DFT results

With MACE-MPA-0 (machine-learned potential), we obtain for Ag2 Hg1 S2 Se1 Sn1 Te1 (No. 1) a Hill shear modulus of 10.83 GPa, a Hill-averaged Young's modulus of 29.70 GPa, an ω_max(Γ) of the simulation cell of 277.1 cm⁻¹, an enthalpy of mixing ΔH_mix from the C2 end members Ag2HgSnS2Se2 and Ag2HgSnS2Te2 of 1.234 meV per atom, an isotropic Poisson ratio (VRH) of 0.372 and a polycrystalline longitudinal sound velocity of 3.011 km s⁻¹.

With r²SCAN, we obtain for Co3 Ge4 La2 Mn1 (No. 21) a net spin moment of 0.70 μ_B/atom.

With PBEsol, we obtain for CaCd2La (Fm-3m) (remark: without LO-TO splitting) a top zone-centre optical mode of 161 cm⁻¹.

With r²SCAN, we obtain for Ge1 Pt2 Si1 Ti2 (No. 160) (uniaxial [0001] strain of -2.25%) a calculated direct band gap of 1.412 eV.

Calculations on Se3 Te1 V1 Zr1 (No. 156) with LDA yield an E_f of -0.90 eV atom⁻¹.

With PET-OMat-S (machine-learned potential), we obtain for Hg1 Rh1 Zr2 (No. 123) (remark: without LO-TO splitting) a top zone-centre optical mode of 186 cm⁻¹.

Calculations on Ga2 Pt3 Zn1 (No. 123) with r²SCAN yield a D(E) averaged from about 0.2 eV below to about 0.2 eV above EF of 0.275 states/eV per atom, a direction-averaged Drude plasma frequency of 7.676 eV, a Drude plasma frequency for light polarized in the basal plane of 8.674 eV, a c-axis Drude plasma frequency of 5.124 eV, a ρ × λ (directional average) of 9.312 10⁻¹⁶ Ω m² and a bulk resistivity × MFP, basal plane of 7.308 10⁻¹⁶ Ω m².

Calculations on Al4 As2 Ga1 N3 (No. 160) with LDA yield an E_f of -0.91 eV atom⁻¹.

Calculations on Ni2 Pt7 (No. 162) (+1.6% (11-20) biaxial strain) with r²SCAN yield a calculated energy band gap of 0.00 eV.

With PBEsol, we obtain for Ca5B3O9F (Cm) (-0.75% uniaxial strain along [010]) a V/N of 12.4 Å3/atom. When unstrained Ca5B3O9F (Cm) is measured, the volume is 12.59 Å³/atom (diffraction).

With HSE06, we obtain for Cd4 S1 Te4 Zn1 (No. 160) (-0.5% (11-20) biaxial strain) a unit-cell parameter a of 4.471 Å, a lattice constant c of 54.84 Å, a ρ of 5.523 g/cm^3, an average nearest-neighbor distance ⟨dNN⟩ of 2.692 Å, a minimum first-shell coordination distance d_min of Zn of 2.653 Å and a longest Zn bond length in the first coordination shell of 2.711 Å.

Calculations on Mg3HfZr2Ir3In3 (Imm2) with HLE17 yield a calculated energy band gap of 0.44 eV.

Calculations on Ca3Zn2Ga (P4/mmm) with HISS yield a lowest zone-center optical phonon frequency (negative if imaginary) of 78.97 cm⁻¹.

Calculations on Ge1 Si3 Ti2 (No. 123) with BEEF-vdW yield an E_f of -0.28 eV atom⁻¹.

With WC, we obtain for Ba1 Ca1 Si4 (No. 164) a D(E) averaged from about 0.2 eV below to about 0.2 eV above EF of 0.252 states/eV per atom.

Calculations on Co4 Ga3 Ge1 (No. 123) (uniaxial [110] strain of -0.5%) with r²SCAN yield a V/N of 11.7 Å3/atom.